First-principles data

HfZr2O6 (Immm), at 4 GPa | PET-OMat-S (machine-learned potential) | mean atomic volume: 10.9 Å3/atom
YGaN2 (I41/amd) | MACE-MPA-0+D3(BJ) (machine-learned potential) | mean atomic volume: 12.3 Å3/atom
CaLaTa2O6 (Fm-3m) | revPBE | mean atomic volume: 13.5 Å3/atom
SnSiGe2 (P3m1) | PBE | mean atomic volume: 25.7 Å3/atom
Mn6FePtN2 (P4/mmm) | PET-OMat-S (machine-learned potential) | mean atomic volume: 11.5 Å3/atom
InScPI (P4mm) | rev-vdW-DF2 | mean atomic volume: 29.9 Å3/atom
ScZrRu3Ni3 (P-4m2), -0.8% uniaxial strain along [110] | PBEsol | mean atomic volume: 13.6 Å3/atom
ThRu2Si2 (I4/mmm) | PET-OMat-S (machine-learned potential) | mean atomic volume: 17.4 Å3/atom
zinc-blende GaN (F-43m), +0.8% uniaxial strain along [001] | revPBE+D3 | mean atomic volume: 12.0 Å3/atom [measured: unstrained GaN (P63mc): volume = 11.52 Å³/atom (diffraction)]
Ba2SrTi3O9 (P4mm) | MACE-MPA-0 (machine-learned potential) | mean atomic volume: 13.0 Å3/atom
ilmenite-type LiNbO3 (R-3) | MACE-MPA-0 (machine-learned potential) | mean atomic volume: 11.7 Å3/atom [measured: volume = 11.26 Å³/atom (diffraction)]
Hf2N2O (P-3m1) | TPSS | mean atomic volume: 11.8 Å3/atom
CaPbRu2O6 (I-42m) | PBE | mean atomic volume: 12.2 Å3/atom
Zn2InGa3O8 (R-3m) | PBEsol | mean atomic volume: 10.9 Å3/atom
LaYLu2O6 (P4/mmm) | r2SCAN | mean atomic volume: 14.7 Å3/atom
HfPtSi (Pnma) | SevenNet-l3i5 (machine-learned potential) | mean atomic volume: 16.3 Å3/atom [measured: volume = 15.91 Å³/atom (diffraction)]